{"compound": "Al2B4N3As3", "space_group": "P3m1", "method": "rev-vdW-DF2", "density [g/cc]": 4.503, "average nearest-neighbour interatomic distance [Å]": 1.921, "length of lattice vector a [Å]": 2.944, "unit-cell parameter c [Å]": 17.89, "mean distance between the As site and its first-shell neighbors [Å]": 2.746}
{"compound": "copper antimony ditelluride (CuSbTe2)", "space_group": "R3m, no. 160", "method": "DFT-PBE", "length of lattice vector a [Å]": 4.419, "unit-cell parameter c [Å]": 23.12, "density [g/cc]": 5.612, "average nearest-neighbour interatomic distance [Å]": 2.709, "shortest bond length from Cu to its first coordination sphere [Å]": 2.575, "d_max from Cu to its first coordination shell [Å]": 2.674}
{"compound": "Fe3Ge6Mo3Zr", "space_group": "Cmm2, no. 35", "system": "applied [010]–[100] shear of +2.4%", "method": "DFT-PBE", "remark": "not the ground state", "magnetic moment [μB per atom]": 0.54}
{"compound": "F6LaLu", "space_group": "P2/m, no. 10", "method": "DFT-PBEsol", "ΔE_f [eV per atom]": -4.00}
{"compound": "CuSnO2", "space_group": "P4/nmm", "method": "DFT-HSE06", "calculated band gap E_g [eV]": 0.00}
{"compound": "HgCdTe2", "space_group": "P-4m2", "method": "Stillinger-Weber (force field)", "V/N [A^3/atom]": 33.8}
{"compound": "CN3Ti4", "space_group": "Pm-3m, no. 221", "system": "under an applied pressure of 7.5 GPa", "method": "PET-MAD-S 1.6 (machine-learned potential)", "remark": "without LO-TO splitting", "ω_max(Γ) [1/cm]": 595}
{"compound": "VHf2NbO8", "space_group": "Cmm2", "method": "TPSS", "remark": "doubtful: it includes the strain energy of another functional's geometry", "ΔE_f [eV per atom]": -2.97}
{"compound": "O4VW", "space_group": "Cmmm, no. 65", "system": "biaxially strained by +1% in the (010) plane", "method": "LAK", "magnetic moment [μB per atom]": 0.38}
{"compound": "Mn4SeTe3", "space_group": "Pmm2, no. 25", "system": "applied [100]–[001] shear of +5.4%", "method": "rev-vdW-DF2", "magnetic moment [μB per atom]": 0.00}
{"compound": "Ni8Ge3Si", "space_group": "P-6m2", "method": "DFT-r2SCAN", "ΔE_f [eV per atom]": -0.31}
{"compound": "BeO2Sr", "space_group": "Cmcm, no. 63", "method": "DFT-PBE", "V/N [A^3/atom]": 11.4}
{"compound": "Hg2ZnS2Se", "space_group": "P3m1", "method": "r²SCANh+D4", "calculated minimum vertical band gap [eV]": 0.428}
{"compound": "rubidium hydroxide (RbOH)", "space_group": "Cmcm, no. 63", "method": "DFT-PBE", "remark": "without LO-TO splitting", "ω_max(Γ) [1/cm]": 3704}
{"compound": "S3SeZr2", "system": "freestanding sheet, in-plane ε_xx = ε_yy = +0.8%", "method": "DFT-r2SCAN", "average nearest-neighbour interatomic distance [Å]": 2.571, "distance between the outermost atomic planes [Å]": 3.221, "shortest bond length from Se to its first coordination sphere [Å]": 2.678, "d_max from Se to its first coordination shell [Å]": 2.760}
{"compound": "SnSiC2", "space_group": "P3m1", "system": "-3% uniaxial strain along [0001]", "method": "DFT-PBEsol", "mean transverse normal strain [%]": 0.510}
{"compound": "Co3Pd", "space_group": "P-3m1, no. 164", "system": "+3% uniaxial deformation along [0001]", "method": "DFT-PBE", "near-Fermi-level density of states (DOS, window half-width ≈ 0.4 eV) [states/eV per atom]": 1.027, "spin polarisation near the Fermi level [%]": -60.75, "maximum local spin moment [μB]": 1.975}
{"compound": "AlB3Sb4", "space_group": "P-43m, no. 215", "system": "applied [001]–[110] shear of +2.25%", "method": "DFT (LDA)", "remark": "doubtful: it includes the strain energy of another functional's geometry", "total energy per atom referenced to zero strain [meV atom⁻¹]": 1.924}
{"compound": "Fe3Co4Pt", "space_group": "I4/mmm", "method": "DFT-r2SCAN", "remark": "doubtful: it includes the strain energy of another functional's geometry", "ΔE_f [eV per atom]": -0.13}
{"compound": "LuO8Ta2Y", "space_group": "C2, no. 5", "method": "MACE-MPA-0 (machine-learned potential)", "V/N [A^3/atom]": 12.3}
{"compound": "Cu2InAlS4", "space_group": "I-4", "method": "DFT-PBEsol", "density [g/cc]": 4.254, "average nearest-neighbour interatomic distance [Å]": 2.302, "length of lattice vector a [Å]": 5.368, "unit-cell parameter c [Å]": 10.76, "mean distance between the sulfur site and the 4 closest atoms [Å]": 2.329}
{"compound": "cubic barium metatitanate", "space_group": "Pm-3m, no. 221", "system": "+1% uniaxial deformation along [001]", "experimental value": "unstrained BaTiO3 (Pm-3m): volume 12.87 Å³/atom (diffraction)", "method": "PET-MAD-S 1.6+D3(BJ) (machine-learned potential)", "V/N [A^3/atom]": 12.7}
{"compound": "Au2In2Ni3", "space_group": "Cm, no. 8", "method": "WC", "near-Fermi-level density of states (DOS, window half-width ≈ 0.2 eV) [states/eV per atom]": 0.605}
{"compound": "IMgScSe2", "space_group": "I-4m2, no. 119", "system": "applied [001]–[100] shear of +2.25%", "method": "GW (G₀W₀@PBE)", "calculated band gap E_g [eV]": 3.17}
{"compound": "CaMoO6Sr2", "space_group": "Fm-3m, no. 225", "system": "under an applied pressure of 2 GPa", "experimental value": "CaMoO6Sr2 (P21/c) at ambient pressure: optical gap 2.7 eV (at room temperature, from the onset of optical absorption)", "method": "DFT-PBEsol", "calculated band gap E_g [eV]": 2.09}
{"compound": "InGaSe2", "system": "sheet, on the lattice of InGaS2", "method": "DFT-PBE", "remark": "doubtful", "E_vac − E_CBM [eV]": 3.74}
{"compound": "HfS4Sn", "space_group": "P-3m1, no. 164", "system": "biaxially strained by -1.2% in the (0001) plane", "method": "PBE+D3(BJ)", "lowest optical-branch frequency at the BZ center (negative for an imaginary mode) [1/cm]": 26.15, "average ε_∞": 8.437}
{"compound": "zinc-blende gallium monophosphide", "space_group": "F-43m, no. 216", "system": "under an applied pressure of 4 GPa", "experimental value": "GaP (F-43m) at ambient pressure: shear modulus 56.5 GPa, Young's modulus 140 GPa, C11 140.5 GPa (298 K); GaP (zinc blende, F-43m) at ambient pressure: C12 62.03 GPa (300 K); GaP (zincblende, F-43m): C44 70.47 GPa (single crystal, 300 K, n-type, 1-8e16 cm-3)", "method": "DFT-PBE", "Hill shear modulus [GPa]": 53.16, "isotropic Young's modulus in the Voigt–Reuss–Hill (VRH) scheme [GPa]": 134.2, "C11 [GPa]": 142.8, "C12 [GPa]": 69.70, "C44 [GPa]": 68.35}
{"compound": "CrOPdSe", "space_group": "Pm, no. 6", "system": "+1.5% uniaxial deformation along [100]", "method": "DFT-PBEsol", "near-Fermi-level density of states (DOS, window half-width ≈ 0.4 eV) [states/eV per atom]": 0.589, "maximum local spin moment [μB]": 2.661}
{"compound": "tetrataenite (FeNi)", "system": "biaxially strained by +0.75% in the (001) plane", "experimental value": "unstrained FeNi (P4/mmm): volume 11.49 Å³/atom (diffraction)", "method": "EAM (force field)", "V/N [A^3/atom]": 11.4}
{"compound": "MnP-type iron monoarsenide", "experimental value": "formation enthalpy -43.51 kJ/mol (westerveldite, 298.15 K)", "method": "DFT-PBEsol", "remark": "doubtful: it includes the strain energy of another functional's geometry", "ΔE_f [eV per atom]": -0.29}
{"compound": "GaInS2", "space_group": "P-6m2, no. 187", "system": "under an applied pressure of 2 GPa", "method": "DFT (LDA)", "V/N [A^3/atom]": 21.7}